Q: What does LDA give for L12 YPd3 [Pm-3m]?
A: The formation energy is -0.89 eV atom⁻¹.
In experiments on YPd3 (Pm-3m), the formation enthalpy is -316 kJ/mol, or -0.8188 eV/atom (direct synthesis calorimetry).

Task: estimate the r2SCAN+SOC result for BAl4AsSb4 [R3m] (remark: doubtful: it includes the strain energy of another functional's geometry).
Answer: formation energy 0.01 eV atom⁻¹

Task: estimate the optB88-vdW result for Tl2SnCd2Te4 [C2/m] (remark: doubtful: it includes the strain energy of another functional's geometry).
Answer: formation energy -0.32 eV atom⁻¹

Task: estimate the r2SCAN result for CsK3BeBi2 [R3m].
Answer: formation energy -0.40 eV atom⁻¹

Q: What does PBEsol give for BaSrSi [Pnma]?
A: The formation energy is -0.39 eV atom⁻¹.

Task: estimate the HSE06 result for Mg3SnTe4 [P4/mmm].
Answer: formation energy -0.77 eV atom⁻¹

Q: What does SCAN give for InScAu2Si2 [P-6m2] (remark: doubtful: it includes the strain energy of another functional's geometry)?
A: The formation energy is -0.52 eV atom⁻¹.

Q: What does PET-MAD-S 1.6 (machine-learned potential) give for Zn4SSe3 [Pmmm]?
A: The formation energy is -0.58 eV atom⁻¹.

Q: What does PET-OMAD-S (machine-learned potential) give for Cs2MgPbTe4 [I-42m]?
A: The formation energy is -0.68 eV atom⁻¹.

Q: What does optB86b-vdW give for BiSbSTe2 [Cm] (remark: doubtful: it includes the strain energy of another functional's geometry)?
A: The formation energy is -0.24 eV atom⁻¹.

Q: What does MS-B86bl give for Au2P2SeS3 [Cm] (remark: doubtful: it includes the strain energy of another functional's geometry)?
A: The formation energy is 0.00 eV atom⁻¹.

Q: What does PET-OMat-S (machine-learned potential) give for InGa4As5 [Imm2]?
A: The formation energy is -0.30 eV atom⁻¹.